Simulation summary

Within PBE, Pb4C3Ge [P-43m] is found to have an atomic volume of 22 Å3/atom.
K6IrCrF12 [R-3m] (at 8 GPa) was studied in PET-OMat-S+D3(BJ) (machine-learned potential), where its atomic volume equals 15 Å3/atom.
PdCoOSe [R3m] (+0.75% uniaxial strain along [0001]) was studied in PBEsol, where its atomic volume equals 14 Å3/atom.
Within PBE, NiAs-type MnSe (-0.5% uniaxial strain along [1-100]) is found to have an atomic volume of 19 Å3/atom. In the lab, unstrained MnSe (P63mc) shows a volume of 24.70 Å³/atom (diffraction).
CdS [R3m] was studied in PBEsol, where its atomic volume equals 24 Å3/atom. Experiment gives CdS (F-43m) a volume of 24.81 Å³/atom (diffraction).
GeScInSe4 [I-4m2] was studied in PBEsol, where its atomic volume equals 23 Å3/atom.
Within PET-OMAD-S (machine-learned potential), TlAlO2 [Fd-3m] is found to have an atomic volume of 16 Å3/atom. Experiment gives TlAlO2 (R-3m) a volume of 14.90 Å³/atom (diffraction).
Sn2GeAl5 [P3m1] was studied in PBEsol, where its atomic volume equals 22 Å3/atom.
Sn3Ge2 [P4/mbm] (+0.5% uniaxial strain along [110]) was studied in SevenNet-l3i5 (machine-learned potential), where its atomic volume equals 25 Å3/atom.
Within PBE, NiAs-type MoN [P63/mmc] (-1.5% uniaxial strain along [1-100]) is found to have an atomic volume of 10 Å3/atom. Experiment gives unstrained MoN (P63mc) a volume of 10.01 Å³/atom (diffraction).
Within r2SCAN, PbP [P4/mmm] is found to have an atomic volume of 25 Å3/atom.
Within PET-OMat-S (machine-learned potential), Cs2AgYCl6 [Fm-3m] is found to have an atomic volume of 32 Å3/atom.
Within PBE, TiWGe2Si2 [C2] is found to have an atomic volume of 15 Å3/atom.
Li13Sn5 [P-3m1] was studied in WC, where its atomic volume equals 18 Å3/atom. When it is measured, the volume is 18.20 Å³/atom (diffraction).
FeAlO3 [R32] (at 4 GPa) was studied in PBEsol, where its atomic volume equals 9 Å3/atom. As measured, FeAlO3 (Pna21) at ambient pressure has a volume of 9.85 Å³/atom (298 K, diffraction).
Within r2SCAN+rVV10, Ge2SbInTe5 [P3m1] (+2.4% biaxial strain in the (0001) plane) is found to have an atomic volume of 30 Å3/atom.
PtPd2 [Fmmm] was studied in EAM (force field), where its atomic volume equals 15 Å3/atom.
Within LDA, ZrNb3Al2C2 [P3m1] (at 6 GPa) is found to have an atomic volume of 14 Å3/atom.
Sr2InTaO6 [C2/m] (+3% biaxial strain in the (100) plane) was studied in PBEsol, where its atomic volume equals 14 Å3/atom. As measured, unstrained Sr2InTaO6 (C2/m) has a volume of 13.61 Å³/atom (diffraction).
Within r2SCAN, TiV4Si3 [I4/mcm] (-3% biaxial strain in the (001) plane) is found to have an atomic volume of 13 Å3/atom.
Na2ZnGeO4 [C2221] was studied in PBEsol, where its atomic volume equals 14 Å3/atom. As measured, Na2ZnGeO4 (Pc) has a volume of 13.26 Å³/atom (diffraction).
Within PBE, TaNbSb2 [Imm2] is found to have an atomic volume of 22 Å3/atom.
SiGe [I-4m2] was studied in PBEsol, where its atomic volume equals 21 Å3/atom.
Within PBEsol, CrNbS4 [Cmmm] (spins alternating (001) planes) is found to have an atomic volume of 18 Å3/atom.